CsCl-type TlI (Pm-3m): theory against experiment

Volume: calculated: PW91 38.71 Å³/atom; r²SCANh 38.18 Å³/atom; SevenNet-l3i5 (machine-learned potential) 38.94 Å³/atom; PBE0 38.57 Å³/atom; PBE 39.16 Å³/atom; rVV10 38.13 Å³/atom; MS2 36.65 Å³/atom; r2SCAN 38.22 Å³/atom; r²SCAN0 38.18 Å³/atom; optB88-vdW 37.86 Å³/atom; HSE06 38.69 Å³/atom; LDA 33.44 Å³/atom; WC 34.75 Å³/atom; PET-MAD-S 1.6 (machine-learned potential) 38.57 Å³/atom | measured: 36.99 Å³/atom (diffraction)
Cohesive energy: calculated: r2SCAN 2.41 eV/atom; AFQMC on cohesion (with the RPA's size correction) 2.63 eV/atom; r²SCAN+rVV10 2.62 eV/atom; PBE 2.29 eV/atom | measured: 98.9 kcal/mol, or 2.14 eV per atom (CsCl type)
TO phonon: calculated: r²SCAN0 24.4 cm⁻¹; r²SCAN+D4 24.6 cm⁻¹; SCAN 21.7 cm⁻¹; rev-vdW-DF2 33.5 cm⁻¹; vdW-DF-cx 38.3 cm⁻¹; r²SCAN+D3 31.3 cm⁻¹; LDA 36.7 cm⁻¹; rVV10 35.9 cm⁻¹; optB88-vdW 32.9 cm⁻¹; vdW-DF2 23.5 cm⁻¹; PBEsol 31.5 cm⁻¹; optB86b-vdW 35.2 cm⁻¹; r2SCAN 24.5 cm⁻¹; r²SCAN-L 26.2 cm⁻¹ | measured: 53 cm⁻¹ (CsCl type, infrared absorption)
Static dielectric constant: calculated: r²SCAN and r²SCAN+rVV10 40.7; r²SCAN+rVV10 40.6 | measured: 29.6 (cubic, 293 K, at 10 kHz)
Density: calculated: r²SCAN+rVV10 7.5 g/cm³; r2SCAN 7.19 g/cm³; HSE06+D3 7.76 g/cm³; PBE 6.99 g/cm³; PBE0 7.13 g/cm³; PBEsol 7.81 g/cm³ | measured: 7.45 g/cm³ (cubic, calculated from crystal structure); 7.37 g/cm³ (high-temperature cubic, powder, 293 K, X-ray density, X-ray diffraction)
Lattice constant a: calculated: PBE0 4.257 Å; PBE 4.279 Å; r2SCAN 4.245 Å; optB88-vdW 4.231 Å; PBEsol 4.13 Å; HSE06 4.261 Å; MS2 4.195 Å; AM05 4.198 Å; rVV10 4.241 Å; LDA 4.063 Å; PBE+D3 4.192 Å; BLYP 4.454 Å; vdW-DF-cx 4.155 Å; revPBE 4.398 Å | measured: 4.2 Å (cP2); 4.18 Å (CsCl type)